First-principles data

compound, space group, functional, average volume per atom [Å3/atom], expt.
FeCo intermetallic, P21/m, r²SCAN, 11.4, FeCo (Pm-3m): volume = 11.66 Å³/atom (diffraction)
BaIn8 intermetallic, I4/mmm, r²SCAN, 28.6, -
SmPuN2I, P21/m, r²SCAN, 23.3, -
LaZrRh, P4/nmm, r²SCAN, 24.7, -
Fe4Rh5Ir4 intermetallic, I4/m, r²SCAN, 13.5, -
lithium thallium lead oxide LiTlPbO4, Imma, r²SCAN, 14.3, -
lanthanum cobalt oxide La2CoO5, P1, r2SCAN+U, 15.3, -
Cs2Ce2YS6, C2/m, r2SCAN+rVV10, 32.3, -
Sr3AuIn intermetallic, C2/m, r²SCAN, 36.8, -
ordered NiSn0.5Ge0.5, Pbcm, r²SCAN, 15.2, -
manganese aluminum carbide Mn3AlC2, P63/mmc, r²SCAN, 10.5, -
rubidium silver manganese bromide Rb3AgMn2Br8, P-3m1, r2SCAN+U+rVV10, 34.4, -
HfZrFeNi, F-43m, r²SCAN, 16.1, -
NiIrZn2 intermetallic, P4/mmm, r²SCAN, 12.7, -
Mn2P4O13, C2221, r2SCAN+U, 11.8, -
YAu4Zn2Al intermetallic, R-3m, r²SCAN, 18.1, -
hafnium titanium gallium nitride Hf2Ti4Ga3N3, C2/c, r²SCAN, 13.6, -
K2GeTeO6, R3, r²SCAN, 14.2, -
potassium aluminum fluoride K2AlF6, P-3m1, r²SCAN, 13.7, -
nickel arsenide Ni3As, I-4, r²SCAN, 11.7, -
ordered Ba0.5Sr2.5Bi2, C2/m, r2SCAN+rVV10, 41.3, -
silver gold sulfide Ag5Au3S4, P1, r²SCAN, 22.6, -
lithium silver tin bromide LiAgSnBr4, Imma, r2SCAN+rVV10, 28.7, -
scheelite-type holmium vanadate, -, r²SCAN, 11.6, HoVO4 (I41/amd): volume = 13.30 Å³/atom (diffraction)